Simulation summary

Within DFT (LDA), the (010) face of Co2FePt (C2/m, monoclinic) (thickness t = 3.9 Å) is found to have a net magnetization of 1.7 Bohr magnetons per atom.
The (100) surface of TaNbAsP (Imm2) (10.0 Å film) was studied in DFT-PBE, where its electronic density of states near the Fermi level (within about 0.2 eV) equals 0.527 states/eV per atom.
Within PBE+D3, a nanosheet of epsilon-InSe (2 monolayers) is found to have an EA of 4.7 eV. Experiment gives InSe (layered, R3m) an electron affinity of 4.45 eV (few layers).
Within DFT (LDA), the (10-10) face of NTa (P6_3/mmc, hexagonal) (thickness t = 10.1 Å) (remark: doubtful: it includes the strain energy of another functional's geometry) is found to have a surface formation energy of 2.5 J m⁻².
Within DFT-r2SCAN, InSn (I-4m2, tetragonal) is found to have an electronic density of states near the Fermi level (within about 0.4 eV) of 0.537 states/eV per atom.
wurtzite MgTe was studied in DFT-PBE, where its mean atomic volume equals 34 A^3/atom. In the lab, it shows a volume of 33.00 Å³/atom (diffraction).
Within PET-OMAD-S (machine-learned potential), the (001) face of LaNbO4 (I4_1/a, tetragonal) (thickness t = 8.6 Å) is found to have a surface formation energy of 0.4 J m⁻².
Within PET-OMat-S (machine-learned potential), Co substituting for Mn in PtMn (P4/mmm) (1 in 16) is found to have a substitution energy E_sub of 0.6 eV.
Within r2SCAN+D3(BJ), the (11-20) face of Cl2Li5N (R-3m, rhombohedral) (thickness t = 9.0 Å) is found to have an EA of 1.5 eV.
Within DFT (LDA), the (110) face of GeNi2Si (Pmm2, orthorhombic) (thickness t = 6.9 Å) is found to have a work function φ of 4.8 eV.
The (010) surface of LiPbOI (C2/m) (4.1 Å film) was studied in HSE06@PBE, where its theoretical min. direct gap equals 4.075 eV.
Within DFT-PBEsol, the (100) face of HfLi2O3 (C2/m, monoclinic) (thickness t = 14.0 Å) is found to have an ionization potential of 6.0 eV.